According to HSE06, trigonal BaPb2Te3 (P-3m1) (under biaxial strain of -1% in the (0001) plane) has an optical absorption threshold at 10 per micron of 2.434 eV, a reflectance (589 nm) of 37.54 %, a n at 589 nm of 4.162, an optical extinction coefficient at a wavelength of 589 nm of 0.078, a n at 193 nm of 0.934 and an optical extinction coefficient at a wavelength of 193 nm of 1.369.

At the HSE06 level, orthorhombic GdCu2 (Imma) shows a net spin moment of 2.5 μB per atom.

At the HSE06 level, CrTi3P4 (P2/m) (remark: not the ground state; doubtful: it includes the strain energy of another functional's geometry) shows a formation enthalpy of -1.1 eV per atom.

According to PBEsol, tetragonal La2Y4Li5Au (I4/mmm) has a formation enthalpy of 0.0 eV per atom.

At the PBEsol level, tetragonal TaW4Ru4 (I4/mmm) shows an elastic stiffness c33 of 429.8 GPa, an elastic stiffness c44 of 117.6 GPa, a ν_VRH of 0.354, a longitudinal sound velocity v_l (polycrystalline) of 5.132 km/s, an aggregate shear-wave velocity V_S of 2.442 km/s and an elastic-constant Debye temperature T_D of 330.6 K.

According to PET-OMAD-S+D3(BJ) (machine-learned potential), beta-PbO (Pbcm) (-1.6% uniaxial strain along [001]) has a mean atomic volume of 18 A^3/atom. When unstrained PbO (Pbcm) is measured, the volume is 19.08 Å³/atom (diffraction).

At the HSE06 level, chalcopyrite AgInTe2 (pressurized to 2 GPa) shows a mean atomic volume of 33 A^3/atom. As measured, AgInTe2 (I-42d) at ambient pressure has a volume of 33.02 Å³/atom (diffraction).

According to PBEsol, AuPTe (Cm) (-2.4% uniaxial strain along [010]) (remark: doubtful) has an average Fermi velocity of 6.927 10⁵ m/s.

According to r2SCAN, L21 CrNi2Al has a mean atomic volume of 12 A^3/atom.

At the HSE06 level, Rb3NbSe3Te (Cc) shows a total-energy difference E − E(ordered R3m) of 0.411 meV/atom.

According to r2SCAN, trigonal PbSi5Ge6 (P3m1) (pressurized to 0.5 GPa) has a relative volume variation of -0.673 %.

According to PBEsol, monoclinic In3GaAl2As6 (Cm) (under biaxial strain of +1.2% in the (001) plane) has a calculated band gap of 0.3 eV.